Formula & Space group & Case & experiment & Theory & Mean atomic volume [A^3/atom] \\
\hline
trigonal ordered Cd$_{0.5}$Zn$_{0.5}$S$_{0.5}$Se$_{0.5}$ & #156 & +2.4% uniaxial deformation along [0001] & - & PET-OMAD-S (machine-learned potential) & 24 \\
hcp magnesium metal & - & at 2 gigapascals & Mg (P63/mmc) at ambient pressure: volume = 23.24 Å³/atom (diffraction) & MACE-MPA-0 (machine-learned potential) & 22 \\
tetragonal K$_2$SrH$_2$Br$_2$ & #123 & at 8 gigapascals & - & PBE+D3 & 24 \\
Mo6C5 & C2/m & - & - & LAK & 12 \\
hexagonal vanadium mononitride (VN) & #186 & at 9 gigapascals & VN (Fm-3m) at ambient pressure: volume = 8.79 Å³/atom (diffraction) & PBEsol & 10 \\
orthorhombic AuSbSn$_2$O$_6$ & #25 & - & - & PBE & 14 \\
TiZrC2 & P4/mmm & - & - & PET-MAD-S 1.6 (machine-learned potential) & 12 \\
B6N5P & P-62m & at 6 GPa & - & rev-vdW-DF2 & 9 \\